Within DFT-PBEsol, Co4Pd (P-3m1) is found to have an E_f of 0.07 eV atom⁻¹.
ordered Y2OI0.5Br1.5 (Cm) was studied in rev-vdW-DF2, where its E_f equals -2.42 eV atom⁻¹.
Within DFT-r2SCAN, ThPbI5Br (Cc) is found to have an E_f of -1.40 eV atom⁻¹.
NbTi2SiC4 (Pm) was studied in optB88-vdW (remark: doubtful: it includes the strain energy of another functional's geometry), where its E_f equals -0.16 eV atom⁻¹.
Cs2CuAgCrTe4 (Cm) was studied in DFT-r2SCAN, where its E_f equals -0.62 eV atom⁻¹.
Within DFT-r2SCAN, Sn4Se3S2 (Cm) is found to have an E_f of -0.38 eV atom⁻¹.
Within DFT-r2SCAN, SrAg2SeTe (P3m1) is found to have an E_f of -0.94 eV atom⁻¹.
Within DFT-HSE06, SrCdH4F8 (F222) is found to have an E_f of -2.35 eV atom⁻¹.
ordered Ba0.5Ca0.5Rh3Ge2 (P6/mmm) was studied in DFT (LDA), where its E_f equals -0.70 eV atom⁻¹.
Within r²SCAN+rVV10, Y4IrIn (F-43m) is found to have an E_f of -0.67 eV atom⁻¹.
AgSn4 (P4/nbm) was studied in DFT-PBEsol, where its E_f equals -0.03 eV atom⁻¹.
Within WC, Pb7S5Se2 (P-1) (remark: doubtful: it includes the strain energy of another functional's geometry) is found to have an E_f of -0.62 eV atom⁻¹.
Li3MgW2Pd18 (I4mm) was studied in DFT-PBEsol, where its E_f equals -0.24 eV atom⁻¹.
Si8GeCSn6 (Cm) was studied in DFT-PBEsol, where its E_f equals 0.26 eV atom⁻¹.
vanadium(III) chloride (VCl3) (P-31m) was studied in rVV10, where its E_f equals -1.46 eV atom⁻¹. Experimentally, VCl3 (R-3) has a formation enthalpy of -580.8 kJ/mol, or -1.505 eV/atom (298 K, standard value quoted from the CRC Handbook).
ordered Y2HfAs2.5P0.5 (Cm) was studied in PET-OMat-S (machine-learned potential), where its E_f equals -1.39 eV atom⁻¹.
Mg5Rh4In (P4/mmm) was studied in PET-OMat-S (machine-learned potential), where its E_f equals -0.40 eV atom⁻¹.
Within DFT-PBEsol, Cs3RbCd2Pb2 (Pm) is found to have an E_f of -0.17 eV atom⁻¹.
MgSnSi2O6 (R3) was studied in r²SCAN+D3(BJ), where its E_f equals -2.57 eV atom⁻¹.
Within SOGGA, Ni7PtCu (Fmm2) (remark: doubtful: it includes the strain energy of another functional's geometry) is found to have an E_f of 0.00 eV atom⁻¹.
CaYAuSn (F-43m) was studied in DFT-HSE06 (remark: doubtful: it includes the strain energy of another functional's geometry), where its E_f equals -0.78 eV atom⁻¹.
Rh2CoAl (Fm-3m) was studied in DFT (LDA) (remark: doubtful: it includes the strain energy of another functional's geometry), where its E_f equals -0.40 eV atom⁻¹.
In2AlN2P (Imm2) was studied in PET-OMAD-S (machine-learned potential), where its E_f equals -0.02 eV atom⁻¹.
AgBiOSe (P4/nmm) was studied in DFT-r2SCAN, where its E_f equals -0.71 eV atom⁻¹.